Calculated properties

orthorhombic BaS5Sn2 (Pccn, orthorhombic) was studied in r²SCAN + spin-orbit coupling, where its intrinsic carrier concentration ni at T = 900 K equals 1.4e+15 cm^-3.
Within r2SCAN, monoclinic GeNPtSr2 (P21/m, monoclinic) is found to have a visible light transmittance of a 10 nm film of 64 %.
Within GW (G₀W₀@r²SCAN), bixbyite lanthanum sesquioxide is found to have a calculated smallest valence-to-conduction band separation at the same k-point of 5.44 eV, a bandgap calculated with spin–orbit coupling (SOC) of 5.27 eV and a calculated minimum direct band gap with spin-orbit coupling of 5.38 eV. In the lab, La2O3 (C-form, Ia-3) shows an optical gap of 5.6 eV (film, onset of strong absorption, UV absorption edge).
Within HSE06, trigonal FeO6PtSr (P312, trigonal) is found to have a calculated smallest valence-to-conduction band separation at the same k-point of 0.84 eV.
Within r²SCAN + spin-orbit coupling, Ti3FeNi2 (P4/mmm) is found to have a local orbital moment on Fe for spin quantisation along the c axis of 0.020 μB and an orbital moment of Fe for a-axis magnetisation of 0.020 μB.
tetragonal AuCo2Ti3 (P4/mmm, tetragonal) was studied in r2SCAN, where its electric field gradient (EFG) Vzz at cobalt nuclei equals 0.65 ×10²¹ V/m², its abs(CQ) for Co equals 6.60 MHz, its highest ν_NQR(Co) equals 1.41 MHz, its electric field gradient (EFG) Vzz at gold nuclei equals -11.5 ×10²¹ V/m² and its EFG asymmetry parameter η at the Au site equals 0.00.
Within r2SCAN, the complex formed by calcium replacing lanthanum and nitrogen replacing oxygen in rhombohedral lanthanum aluminium oxide (R-3c, rhombohedral) is found to have a (4+/3+) thermodynamic transition level above the valence band edge of -0.20 eV, a (3+/2+) thermodynamic transition level above the valence band edge of 0.58 eV and a (1-/2-) thermodynamic transition level above the valence band edge of 1.50 eV.
Within r²SCAN + spin-orbit coupling, rhombohedral As3Fe2 (R-3c, rhombohedral) is found to have a local orbital moment on Fe for spin quantisation along the c axis of 0.046 μB.
Within r2SCAN, cubic CaCePt4 (F-43m, cubic) is found to have a position of the lowest plasmon resonance of 21.96 eV and a −Re(ε)/Im(ε) at a wavelength of 633 nm of 0.14.
Within HSE06, Sb vacancy in Tl3SbS3 (R3m) is found to have a (1-/3-) thermodynamic transition level above the valence band edge of 1.32 eV and a (1-/3-) thermodynamic transition level below the conduction band edge of 0.61 eV.
orthorhombic NbRu5V6 (Cmmm, orthorhombic) was studied in r²SCAN + spin-orbit coupling, where its magnetocrystalline anisotropy constant equals 0.045 MJ/m³ and its E_MAE equals 0.0076 meV per magnetic atom.
Within r2SCAN, GdPtGe (Pnma) is found to have an electric field gradient (EFG) Vzz at platinum nuclei of 15.2 ×10²¹ V/m² and an EFG asymmetry parameter η at the Pt site of 0.35.
Within r2SCAN, La4Rh2Ir (Fdd2) is found to have an electric field gradient (EFG) Vzz at iridium nuclei of -21.5 ×10²¹ V/m², an EFG asymmetry parameter η at the Ir site of 0.30, an abs(CQ) for Ir of 423 MHz and a highest ν_NQR(Ir) of 215 MHz.
Cr3Pd2 (C2/m) was studied in r2SCAN, where its Drude plasma energy ħΩ_p equals 3.46 eV, its RMS Fermi velocity equals 3.38 ×10⁵ m/s, its ρλ equals 15.3 ×10⁻¹⁶ Ω m², its lowest free-carrier plasma energy equals 3.00 eV, its plasma frequency along the direction where it is highest equals 3.67 eV and its resistivity–mean free path product along the best axis equals 13.3 ×10⁻¹⁶ Ω m².
Within r²SCAN+U, triclinic CoCs2O12Pu3 (P-1, triclinic) is found to have a volume of 17.4 Å3/atom.
Within r2SCAN, CaPt2In7 (I4/mmm) is found to have an electric field gradient (EFG) Vzz at platinum nuclei of -1.45 ×10²¹ V/m² and an EFG asymmetry parameter η at the Pt site of 0.00.
Within r²SCAN + spin-orbit coupling, orthorhombic AuMnNi (Cmcm, orthorhombic) is found to have a magnetocrystalline anisotropy constant of 0.063 MJ/m³ and an E_MAE of 0.0084 meV per magnetic atom.
tetragonal FeGa2Rh (P4/mmm, tetragonal) was studied in r²SCAN + spin-orbit coupling, where its magnetocrystalline anisotropy constant equals 0.34 MJ/m³ and its E_MAE equals 0.11 meV per magnetic atom.
monoclinic AuGeP3Si (Cm, monoclinic) was studied in r2SCAN, where its one-dimensional r.m.s. amplitude of vibration of gold atoms at 298 K equals 0.116 Å, its one-dimensional r.m.s. amplitude of vibration of germanium atoms at 298 K equals 0.084 Å, its one-dimensional r.m.s. amplitude of vibration of silicon atoms at 298 K equals 0.083 Å and its one-dimensional r.m.s. amplitude of vibration of phosphorus atoms at 298 K equals 0.086 Å.
orthorhombic CoSiV2 (Ama2, orthorhombic) was studied in r²SCAN + spin-orbit coupling, where its magnetocrystalline anisotropy constant equals 0.10 MJ/m³, its E_MAE equals 0.030 meV per magnetic atom, its μ₀H_K equals 1.1 T, its magnetic hardness parameter equals 1.54 and its theoretical maximum energy product equals 11 kJ/m³.
Electrons in the conduction band of cubic AsRhTi (F-43m, cubic) was studied in HSE06 + spin-orbit coupling, where its (S²σ/τ)_max at room temperature equals 28 ×10¹⁰ W/(m K² s), its (S²σ/τ)_max at T = 600 K equals 71 ×10¹⁰ W/(m K² s) and its (S²σ/τ)_max at T = 900 K equals 97 ×10¹⁰ W/(m K² s).
Within r²SCAN+rVV10, monoclinic dibarium nitride (C2/m, monoclinic) is found to have a volume of 34.2 Å3/atom. Experiment gives Ba2N (R-3m) a volume of 35.03 Å³/atom (293 K, diffraction).
Within HSE06 + spin-orbit coupling, rhombohedral AsGePZn (R3m, rhombohedral) is found to have a S (undoped, 300 K) of -42 μV K⁻¹, a S (undoped, 600 K) of -36 μV K⁻¹ and a S (undoped, 900 K) of -60 μV K⁻¹.
orthorhombic CuK2NbS4 (Fddd, orthorhombic) (geometry optimized at the r²SCAN+rVV10 level) was studied in G₀W₀@r²SCAN, plus r²SCAN's shift by spin-orbit coupling, where its calculated band gap equals 3.47 eV.